Computed values

r²SCAN predicts that FeGaO3 (gallium ferrite) (space group R32, rhombohedral) has a net moment of 0.0 μB/atom. In experiments on FeGaO3 (orthorhombic Pc2_1n, Pna21), the saturation moment per atom is 0.09 μB (ceramic, 5 K, vibrating sample magnetometry). GGA-PBEsol gives YSc2InN4 (space group R3m, rhombohedral) (-3.6% (0001) biaxial strain, out-of-plane dimension fixed) a mean distance to the nearest neighbour of 2.232 Å, a shortest distance from In to its first shell of neighbours of 2.260 Å and a longest distance from In to its first shell of neighbours of 2.282 Å. mBJ predicts that Cu2FeGeS4 (space group Fmm2, orthorhombic) has a largest spin moment on one atom of 3.338 μB. As measured, Cu2FeGeS4 (I-42m) has an ordered moment of 3.5 μB (for Fe, give or take 0.3, at 4.2 K, by neutron diffraction, on a powder). SevenNet-l3i5 (machine-learned potential) gives zinc-blende cadmium sulphide ((111) in-plane biaxial strain of +1.5%) an energy relative to the unstrained cell of 3.107 meV/atom and a mean in-plane stress, positive in tension of 1.262 GPa.